Calculated properties

Task: estimate the PET-MAD-S 1.6+D3(BJ) (machine-learned potential) result for Bi3ScSe3Te3 (R3m).
Answer: B_0 34 GPa

Task: estimate the TASK result for scheelite WSrO4 (#88).
Answer: calculated band gap 5.5 eV

Task: estimate the rVV10 result for tetragonal H (#139) (P = 1 GPa) (remark: doubtful: two programs disagree under rVV10).
Answer: mean atomic volume 8 Å^3/atom

Q: What does SOGGA give for trigonal SnRbKCl6 (#156)?
A: The average electron effective mass is 0.58 m₀.

Q: What does r²SCAN give for monoclinic LiRb3Cs2F6 (#5)?
A: The average distance from the Rb site to its 5 nearest neighbors is 2.682 angstrom.

Q: What does GGA-PBEsol give for tetragonal Si7C (#115) (-1.6% (110) biaxial strain)?
A: The mean atomic volume is 17 Å^3/atom.

Q: What does GGA-PBEsol give for NbMo2Cu (Ama2)?
A: The Debye temperature from elastic wave velocities is 403.4 K.

Q: What does r2SCAN-L give for tetragonal InRhIrTa (#119)?
A: The density of states N(E) averaged over approximately E_F ± 0.2 eV is 0.435 states/eV per atom and the mean carrier speed at the Fermi energy is 2.673 10⁵ m/s.

Q: What does r2SCAN+rVV10 give for trigonal ZnSnTe2 (#156)?
A: The calculated direct gap E_g,dir is 0.556 eV.

Q: What does GGA-PBEsol give for orthorhombic Rb2Cs2Br3I (#65)?
A: The B_0 is 12 GPa.

Q: What does MS-PBEl give for cubic Zn3Au (#221)?
A: The density of states N(E) averaged over approximately E_F ± 0.2 eV is 0.233 states/eV per atom and the mean carrier speed at the Fermi energy is 13.63 10⁵ m/s.

Q: What does GGA-PBEsol give for cubic InPtMg (#216)?
A: The enthalpy of formation is -0.6 eV atom⁻¹.

Task: estimate the vdW-DF3-opt1 result for cubic Cu2Si (#225).
Answer: lowest Γ-point phonon frequency excluding acoustic modes (imaginary reported as negative) 165.0 cm-1

Task: estimate the OFR2 result for tetragonal Cd2GeO4 (#121).
Answer: mean atomic volume 16 Å^3/atom
Experiment gives Cd2GeO4 (Pnma) a volume of 13.54 Å³/atom (diffraction).

Q: What does GGA-PBEsol give for orthorhombic Na2SiS3 (#36)?
A: The lowest Γ-point phonon frequency excluding acoustic modes (imaginary reported as negative) is 66.33 cm-1, the direction-averaged optical dielectric constant is 3.838 and the orientationally averaged refractive index in the long-wavelength limit is 1.959.

Task: estimate the HSE12s result for Ti2CuB2 (Cmmm).
Answer: density of states N(E) averaged over approximately E_F ± 0.2 eV 0.294 states/eV per atom

Q: What does GGA-PBEsol give for rhombohedral InSc2YN4 (#160)?
A: The lowest Γ-point phonon frequency excluding acoustic modes (imaginary reported as negative) is 99.40 cm-1, the direction-averaged optical dielectric constant is 10.05 and the orientationally averaged refractive index in the long-wavelength limit is 3.170.

Q: What does HSE give for orthorhombic AlInSc3N5 (#44)?
A: The enthalpy of formation is -1.4 eV atom⁻¹.

Q: What does rev-vdW-DF2 give for rhombohedral graphite (C) (R-3m) (at 2 GPa) (remark: without LO-TO splitting)?
A: The highest optical phonon frequency at Γ is 1561 cm-1.
In the lab, C (diamond, Fd-3m) at ambient pressure shows a highest zone-centre phonon of 1332 cm⁻¹ (single crystal, Raman).

Q: What does HSEsol give for TlInCd2F4Cl2 (I4mm)?
A: The calculated band gap is 2.3 eV.

Q: What does MACE-MPA-0 (machine-learned potential) give for trigonal WV5C3 (#156)?
A: The enthalpy of formation is -0.4 eV atom⁻¹.

Task: estimate the TM result for rhombohedral GaCuPdBa (#160).
Answer: density of states N(E) averaged over approximately E_F ± 0.2 eV 0.643 states/eV per atom and mean carrier speed at the Fermi energy 4.858 10⁵ m/s

Q: What does r²SCAN give for FrTl2NbS4 (I-42m) (+0.8% uniaxial strain along [110])?
A: The average lateral strain is -0.382 %.

Q: What does HSE12 give for cubic Ni7Co (#225)?
A: The density of states N(E) averaged over approximately E_F ± 0.2 eV is 0.275 states/eV per atom, the spin polarisation near the Fermi level is -30.84 % and the largest on-site spin moment is 2.159 μB.